First-principles data

| crystal | space group | observed | theory | remark | volume per atom [Å3/atom] |
|---|---|---|---|---|---|
| MnO₈Sb₂Sn | Cmmm, #65 | - | PET-OMat-S (machine-learned potential) | not the ground state | 12.4 |
| Ca₂O₆PbSn | P2₁/c, #14 | - | PBEsol | - | 13.0 |
| Ge₂Rh₃Zr | P6₃/mmc, #194 | - | MACE-MPA-0 (machine-learned potential) | - | 15.4 |
| AgPtY | Cmcm, #63 | - | r2SCAN | - | 20.4 |
| Ba₂GaSn₄Zn₃ | P4̄m2, #115 | - | HSE06 | - | 26.2 |
| La₃Pt₂RhSn₃ | P6̄2m, #189 | - | PET-MAD-S 1.6 (machine-learned potential) | - | 23.7 |
| Ti2TaW2Mo4 | C2/m | - | MACE-MPA-0 (machine-learned potential) | - | 16.2 |
| MoN₃Y | C2/c, #15 | - | r2SCAN | - | 14.9 |
| Ti3MnCr4 | Im-3m | - | MACE-MPA-0 (machine-learned potential) | - | 13.5 |
| BaO₇Sb₂Sr | Amm2, #38 | - | r2SCAN | - | 14.5 |
| Au₃Co₃Cu₂Sc₈ | I4/mmm, #139 | - | PBEsol | - | 16.8 |
| BaLa₂Mg₃ | P4/mmm, #123 | - | PBEsol | - | 32.6 |
| CaCs₄F₅ | I4/m, #87 | - | r2SCAN | - | 28.8 |
| PdSi₂ | Pnnm, #58 | - | PBEsol | - | 15.5 |
| Co₂Cu₃Pt₄ | C2/m, #12 | - | MACE-MPA-0 (machine-learned potential) | - | 13.5 |
| MoP | Pnma, #62 | MoP (P-6m2): volume = 14.35 Å³/atom (diffraction) | HSE06 | - | 14.2 |